First-principles data

We ran HSE06 on orthorhombic YHfTaO6 (space group P212121) (remark: without LO-TO splitting) and found that its highest optical phonon frequency at Γ is 859 cm-1. When Ca2HfZrO6 (space group R3) is calculated with r2SCAN (remark: without LO-TO splitting), the highest optical phonon frequency at Γ is 662 cm-1. We ran HSE06 on monoclinic Y2MgZrO6 (space group P21/c) (remark: without LO-TO splitting) and found that its highest optical phonon frequency at Γ is 694 cm-1. We ran r2SCAN on cubic Zr3GeO8 (space group P-43m) (remark: without LO-TO splitting) and found that its highest optical phonon frequency at Γ is 748 cm-1. Experimentally, LaTaO4 (P21/c) has a highest zone-centre phonon of 832 cm⁻¹ (polycrystal, 97.5% dense, infrared reflectivity fit). When orthorhombic LaTaO4 (lanthanum tantalate) (space group Pna21) is calculated with r2SCAN (remark: without LO-TO splitting), the highest optical phonon frequency at Γ is 882 cm-1. When GaAlO3 (space group R32) is calculated with HSE06 (remark: without LO-TO splitting), the highest optical phonon frequency at Γ is 732 cm-1. When Sc2HfO5 (space group Cmcm) is calculated with HSE06 (remark: without LO-TO splitting), the highest optical phonon frequency at Γ is 753 cm-1. We ran r2SCAN on monoclinic Hf2ZrO6 (space group P21/c) (remark: without LO-TO splitting) and found that its highest optical phonon frequency at Γ is 763 cm-1. When BeAl2O4 (space group Pnma) is calculated with r2SCAN (remark: without LO-TO splitting), the highest optical phonon frequency at Γ is 974 cm-1. When MgAl2O4 (cubic spinel, Fd-3m) is measured, the highest zone-centre phonon is 768 cm⁻¹ (single crystal, confocal Raman). When calcium ferrite-type magnesium aluminate is calculated with HSEsol (remark: without LO-TO splitting), the highest optical phonon frequency at Γ is 877 cm-1. We ran r2SCAN+U on Cr2Ti2O7 (space group P-1) (remark: without LO-TO splitting) and found that its highest optical phonon frequency at Γ is 805 cm-1. When orthorhombic Hf3SnO8 (space group Cmmm) is calculated with r2SCAN (remark: without LO-TO splitting), the highest optical phonon frequency at Γ is 792 cm-1. When orthorhombic Sc2TiO5 (space group Cmcm) is calculated with HSE06 (remark: without LO-TO splitting), the highest optical phonon frequency at Γ is 793 cm-1. When monoclinic ThHfO4 (space group C2/c) is calculated with r2SCAN (remark: without LO-TO splitting), the highest optical phonon frequency at Γ is 694 cm-1. When cubic La2Ce2O7 (lanthanum cerate) (space group Fd-3m) is calculated with r2SCAN+rVV10 (remark: without LO-TO splitting), the highest optical phonon frequency at Γ is 646 cm-1. We ran HSE06 on orthorhombic YScO3 (yttrium scandate) (space group Pnma) (remark: without LO-TO splitting) and found that its highest optical phonon frequency at Γ is 673 cm-1. We ran HSE06 on monoclinic Y2MgGeO6 (space group P21/c) (remark: without LO-TO splitting) and found that its highest optical phonon frequency at Γ is 699 cm-1. When pyrochlore gadolinium zirconate is calculated with r2SCAN (remark: without LO-TO splitting), the highest optical phonon frequency at Γ is 769 cm-1. We ran HSE06 on orthorhombic Sr2ZrSnSi2O10 (space group Pna21) (remark: without LO-TO splitting) and found that its highest optical phonon frequency at Γ is 1059 cm-1. We ran r2SCAN+U on tetragonal Tl4WO5 (space group I4) (remark: without LO-TO splitting) and found that its highest optical phonon frequency at Γ is 752 cm-1. We ran r2SCAN on Sr2HfSiO6 (space group Fm-3m) (remark: without LO-TO splitting) and found that its highest optical phonon frequency at Γ is 862 cm-1. We ran HSE06 on orthorhombic perovskite gadolinium orthogallate (remark: without LO-TO splitting) and found that its highest optical phonon frequency at Γ is 685 cm-1. We ran r2SCAN+U+rVV10 on triclinic CuSeO4 (copper selenate) (space group P-1) (remark: without LO-TO splitting) and found that its highest optical phonon frequency at Γ is 925 cm-1. We ran r2SCAN on monoclinic CaYAlTiO6 (space group Pc) (remark: without LO-TO splitting) and found that its highest optical phonon frequency at Γ is 775 cm-1.